Simulation summary

r2SCAN gives Ca3Ni7C2 in R-3m a V/N of 13.0 Å³ per atom. r2SCAN+rVV10 predicts that Mg₂PN₃ in Cmc2₁, no. 36 has a V/N of 10.7 Å³ per atom. Measurements on it find a volume of 10.87 Å³/atom (diffraction).